| Compound | Symmetry | Case | Method | Remark | Result | measured |
|---|---|---|---|---|---|---|
| tetragonal TiCdLi$_2$O$_4$ | I$\bar{4}$ | - | GGA-PBEsol | - | average electron effective mass 0.65 m0 | - |
| tetragonal SiSe$_2$ | I$\bar{4}$2d | under biaxial strain of +3.6% in the (001) plane | HSE | - | calculated band gap 3.50 eV | unstrained SiSe2 (phase not stated): band gap 2.4 eV |
| Ga2AlBN4 | P-42m | +0.75% biaxial strain in the (001) plane | r²SCAN | - | strain component in the direction normal to (001) -0.724 % | - |
| hexagonal RhIr | P$\bar{6}$m2 | - | AM05 | - | basal-plane resistivity scaling figure of merit (ρ$_{0λ}$) 4.770 10⁻¹⁶ Ω m²; bulk resistivity × MFP, c direction 3.071 10⁻¹⁶ Ω m² | - |
| HfMoGe | Pnma | +0.5% biaxial strain in the (010) plane | GGA-PBEsol | - | DOS within ~0.4 eV of E$_F$ 0.467 states/eV per atom; E$_{strain}$ 0.688 meV per atom; mean in-plane stress σ$_∥$ (positive = tensile) 1.315 GPa | - |
| Sr2CuZnO4 | P4/mmm | - | SevenNet-l3i5 (machine-learned potential) | - | arithmetic mean of the Voigt and Reuss shear moduli 30.35 GPa; Young's modulus (Voigt–Reuss–Hill average) 79.08 GPa; elastic stiffness coefficient c$_{11}$ 142.5 GPa; elastic stiffness coefficient c$_{12}$ 39.41 GPa; elastic stiffness coefficient c$_{13}$ 25.22 GPa; elastic stiffness coefficient c$_{33}$ 138.4 GPa | - |
| orthorhombic GaAl$_5$P$_3$Bi$_3$ | Pmm2 | - | mTASK | - | harmonic average of the effective mass of holes over crystal directions 0.210 m0 | - |
| NaInSe2 | R3m | - | PET-OMat-S (machine-learned potential) | - | mean atomic volume 25.4 A^3/atom | NaInSe2 (R-3m): volume 23.79 Å³/atom (diffraction) |
| tetragonal GaAg$_2$BO$_4$ | I$\bar{4}$ | - | r²SCAN | - | a 4.894 Å; unit-cell parameter c 7.507 Å; mass per unit volume 6.654 g cm⁻³; mean nearest-neighbor separation 1.758 Å; mean Ag–neighbor distance (4 nearest neighbors) 2.395 Å | - |
| Cr2RuIr5 | I4/mmm | - | r²SCAN | doubtful | mean atomic volume 13.7 A^3/atom | - |
| monoclinic Zn$_2$MgGe$_3$As$_6$ | C2 | - | r²SCAN | - | a 12.91 Å; cell length b 5.662 Å; unit-cell parameter c 8.104 Å; mass per unit volume 4.899 g cm⁻³; mean nearest-neighbor separation 2.450 Å; lattice parameter β (conventional cell) 109.7 degrees | - |
| Heusler AlZnCu$_2$ | - | - | HSEsol | - | DOS within ~0.2 eV of E$_F$ 0.144 states/eV per atom | - |